DFT results

Formula, Space group, measured, Method, Computed Eg [eV]
melilite-type Sr₂MgSi₂O₇, -, "optical gap = 7.29 eV (powder, 10 K, host exciton peak in synchrotron VUV excitation spectrum)", HSE06, 6.32
monoclinic Li₆Sn₂O₇, C2/c, -, HSE06, 4.05